DFT results

HISS run on Pd₃Au₂AgSn₆ (1 0 0) surface (space group C2/m), film thickness 6.6 Å (remark: doubtful: it includes the strain energy of another functional's geometry) finished: surface energy = 0.95 J/m^2
r²SCAN run on Mg7In2 (space group P-31m), (0001) surface, 7.8 Å film finished: E_vac − E_F = 3.88 eV
PBEsol run on NaMgSb (space group P4/nmm), (001) surface, 7.6 Å film finished: EA = 1.90 eV
PBEsol run on La3CuO6, (110) film, about 10 Å thick (on the ordered crystal's own axes) finished: ionization energy = 5.20 eV
HSE06 run on Ba₂Sr₃Ca₄ (1 0 0) surface (space group C2/m), film thickness 8.3 Å finished: DOS within ~0.2 eV of E_F = 1.165 states/eV per atom
rVV10 run on rutile RuO₂, nitrogen at the oxygen position, 1 out of 16 finished: DOS within ~0.4 eV of E_F = 0.679 states/eV per atom
PET-OMat-S (machine-learned potential) run on CdHg₄Se₂Te₃ (space group F222), antimony at the tellurium position (next to 4 Hg), 1 out of 9 finished: ΔE_sub = 0.84 eV
HSE06 run on alpha-YSF finished: atomic volume = 16.1 Å³ per atom; vs experiment: YSF (P63/mmc): volume = 19.75 Å³/atom (diffraction)